DFT results

mBEEF run on tetragonal tantalum iridium ruthenium germanide (Ta2Ir5RuGe4) in I4/mmm, +2.4% isotropic strain within the (001) plane finished: computed energy gap = 0.0 eV
HSE run on HCoOCl in P63mc, spins parallel finished: computed energy gap = 3.7 eV
optB88-vdW run on monoclinic Al2Se3S2 in Cm, -1% axial strain in the [010] direction finished: computed energy gap = 1.7 eV
WC run on trigonal intermetallic MnRh3Ga2 in P-3m1, up-down-up-down spin configuration finished: computed energy gap = 0.0 eV
HSE run on cubic lanthanum zinc oxide (La3ZnO) in Pm-3m finished: computed energy gap = 0.0 eV
HSE run on kesterite SnZnCu2S4, -1.2% axial strain in the [110] direction finished: computed energy gap = 1.5 eV
AK13 run on trigonal Bi2Sb4SeTe8 in P3m1 finished: computed energy gap = 0.5 eV
LDA run on orthorhombic barium bismuth iodide (Ba4BiI5) in Immm finished: computed energy gap = 1.5 eV
HSE run on tetragonal USbBi in P4/nmm finished: computed energy gap = 0.0 eV
LDA run on monoclinic C3H5ClN2O in P21/c finished: computed energy gap = 4.3 eV
HSE06+D3(BJ) run on orthorhombic LuOBr in Pmmn finished: computed energy gap = 5.7 eV
HISS run on tetragonal Pb4GeSTe4 in I4mm finished: computed energy gap = 1.0 eV
optB88-vdW run on tetragonal mercury gallium selenide (HgGaSe2) in I4/mcm, under an applied pressure of 6 GPa finished: computed energy gap = 0.0 eV
HSEsol run on orthorhombic ordered PbSe0.5Te0.5 in Pmn21 finished: computed energy gap = 0.8 eV; vs expt.: PbSe0.5Te0.5 (alloy, Fm-3m): band gap = 0.3 eV (300 K, optical gap)
HISS+SOC run on rhombohedral ordered In0.4Al0.6As0.2Sb0.8 in R3m finished: computed energy gap = 0.5 eV
DSH run on Mg2SnSiN4 in I-42m, +1% uniaxial strain along [001] finished: computed energy gap = 3.2 eV